| Compound | Space group | Case | lab value | Theory | Remark | Result |
|---|---|---|---|---|---|---|
| wurtzite GaP | P63mc, No. 186 | pressure: 4 GPa | GaP (F-43m) at ambient pressure: volume 20.24 Å³/atom (diffraction) | LDA | - | average volume per atom 19.3 A^3/atom |
| TcPdO4 | P21/c | +1.5% biaxial strain in the (001) plane | - | r²SCAN | - | average volume per atom 11.1 A^3/atom |
| trigonal AlIn5P5Sb | P3m1, No. 156 | - | - | PET-OMat-S (machine-learned potential) | - | lowest zone-center optical phonon frequency (negative if imaginary) 27.61 cm^-1 |
| monoclinic ordered Y2Hf1.5Zr1.5O9 | Cm, No. 8 | pressure: 7.5 GPa | - | GW (G0W0@r2SCAN) | - | theoretical band gap 4.45 eV |
| orthorhombic ordered Hf0.75Ti0.25O2 | Cmmm, No. 65 | with the lattice vectors of Hf3ZrO8 | - | GGA-PBEsol | - | theoretical Eg^dir 1.591 eV |
| trigonal SnCdS | P3m1, No. 156 | - | - | r²SCAN | doubtful | c lattice constant 5.461 angstrom |
| orthorhombic BiSn2SbS5 | Cmc21, No. 36 | - | - | PET-OMat-S (machine-learned potential) | - | average volume per atom 27.4 A^3/atom |
| tetragonal GaMnGe | P4/nmm, No. 129 | (001) plane strained biaxially by +1% | unstrained GaMnGe (P4/nmm): saturation moment per atom 0.5533 μB (4.2 K, saturation magnetization) | SOGGA | - | magnetic moment 0.56 μB/atom |
| cubic Ir3Si | Fm-3m, No. 225 | - | Ir3Si (I4/mcm): formation enthalpy -36.7 kcal/mol (298 K) | RPA@PBEsol | doubtful: it includes the strain energy of another functional's geometry | formation enthalpy 0.26 eV/atom |
| triclinic C14H4Se12 | P-1, No. 2 | - | - | r2SCAN+D3(BJ) | - | theoretical Eg^dir 1.097 eV |
| trigonal CrVP | P-31m, No. 162 | - | - | r²SCAN | - | density of electronic states g(E) within roughly 0.4 eV on either side of the Fermi level 0.533 states/eV per atom |
| trigonal NiCuCs2Cl6 | P-3m1, No. 164 | - | - | TM | - | magnetic moment 0.30 μB/atom |
| monoclinic SbAs5S3Se6 | Cm, No. 8 | under uniaxial strain of +3% in the [100] direction | - | HSEsol | - | theoretical band gap 0.90 eV |
| monoclinic CuCo5 | P2/m, No. 10 | - | - | GGA-PBEsol | - | unit-cell edge length a 4.278 angstrom; cell parameter along the b axis 2.453 angstrom; c lattice constant 6.021 angstrom; density 9.417 g cm⁻³; mean NN distance 2.426 angstrom; cell angle beta (conventional cell) 90.36 ° |
| defect chalcopyrite Al2CdSe4 | I-4, No. 82 | (001) plane strained biaxially by +1.6% | - | GGA-PBEsol | - | electron effective mass m* 0.18 m0 |
| BaPb2Te3 | P-3m1 | - | - | PET-MAD-S 1.6 (machine-learned potential) | - | average volume per atom 37.7 A^3/atom |
| rhombohedral PdMnS2 | R-3m, No. 166 | - | - | GGA-PBEsol | - | formation enthalpy -0.49 eV/atom |
| tetragonal W | I4/mmm, No. 139 | - | W (Im-3m): volume 15.85 Å³/atom (diffraction) | HSEsol | - | average volume per atom 15.9 A^3/atom |
| rhombohedral WTa2B6 | R-3m, No. 166 | under uniaxial strain of +1% in the [11-20] direction | - | r²SCAN | - | unit-cell edge length a 5.310 angstrom; c lattice constant 9.991 angstrom; density 12.40 g cm⁻³; mean NN distance 1.963 angstrom; smallest first-neighbour distance of tungsten 2.425 angstrom; maximum first-shell W–neighbour separation r_max 2.436 angstrom |
| monoclinic BiZnAg | C2/m, No. 12 | (010) plane strained biaxially by +2.4% | - | HSE | - | density of electronic states g(E) within roughly 0.2 eV on either side of the Fermi level 0.208 states/eV per atom; E_strain 5.196 meV/atom; mean in-plane normal stress in the tension-positive convention 1.507 GPa |
| cubic GaMnCu2 | Fm-3m, No. 225 | - | - | r2SCAN+SOC | - | density of electronic states g(E) within roughly 0.2 eV on either side of the Fermi level 0.294 states/eV per atom; largest local spin magnetic moment μ_spin 3.842 μB; largest single-atom μ_orb (magnitude) 0.004 μB |
| tetragonal CuAu2Ta | P4/mmm, No. 123 | - | - | mBEEF | - | formation enthalpy -0.13 eV/atom |
| orthorhombic Ni7Pt | Cmmm, No. 65 | - | - | MEAM (force field) | - | average volume per atom 11.4 A^3/atom |
| cubic perovskite ZrBaO3 | - | - | formation enthalpy -3.689 eV/atom (298 K, Barin's thermochemical tables) | TM | - | formation enthalpy -3.45 eV/atom |
| CaAg2Sn2 | I4/mmm | - | - | PET-OMat-S (machine-learned potential) | - | Hill-averaged shear modulus GH 14.46 GPa; modulus of elasticity (Hill average) 39.44 GPa; Poisson's ratio (Hill) 0.363; polycrystalline P-wave velocity 3.225 km s⁻¹; transverse sound velocity vt of the polycrystalline aggregate 1.494 km s⁻¹; Debye temperature (elastic) 170.7 K |
| ZnSnBr6 | R-3 | - | - | HSE | doubtful: it includes the strain energy of another functional's geometry | formation enthalpy -0.75 eV/atom |
| tetragonal NiCs2BrCl5 | I4mm, No. 107 | - | - | GGA-PBEsol | - | lowest zone-center optical phonon frequency (negative if imaginary) 49.45 cm^-1 |
| hexagonal RuBaO3 | P63mc, No. 186 | (10-10) plane strained biaxially by +1.5% | - | r²SCAN | - | c lattice constant 5.151 angstrom; density 6.396 g cm⁻³; mean NN distance 2.153 angstrom; smallest first-neighbour distance of oxygen 1.993 angstrom; maximum first-shell O–neighbour separation r_max 2.018 angstrom; out-of-plane strain ε⊥ for the (10-10) orientation -0.773 % |
| Sc3InN4 | C2/c | -1.5% biaxial strain in the (001) plane | - | r²SCAN | - | average volume per atom 11.5 A^3/atom |
| monoclinic NiAlNa2O4 | P2/m, No. 10 | - | - | r²SCAN | not the ground state | density 4.265 g cm⁻³; mean NN distance 1.992 angstrom; unit-cell edge length a 4.937 angstrom; cell parameter along the b axis 2.942 angstrom; c lattice constant 5.472 angstrom; cell angle beta (conventional cell) 106.5 ° |
| hexagonal In4AuPd7 | P-6m2, No. 187 | - | - | r²SCAN | - | formation enthalpy -0.49 eV/atom |
| Cd2Hg3Te5 | I-4m2 | - | - | PET-OMat-S (machine-learned potential) | - | lowest zone-center optical phonon frequency (negative if imaginary) 22.38 cm^-1 |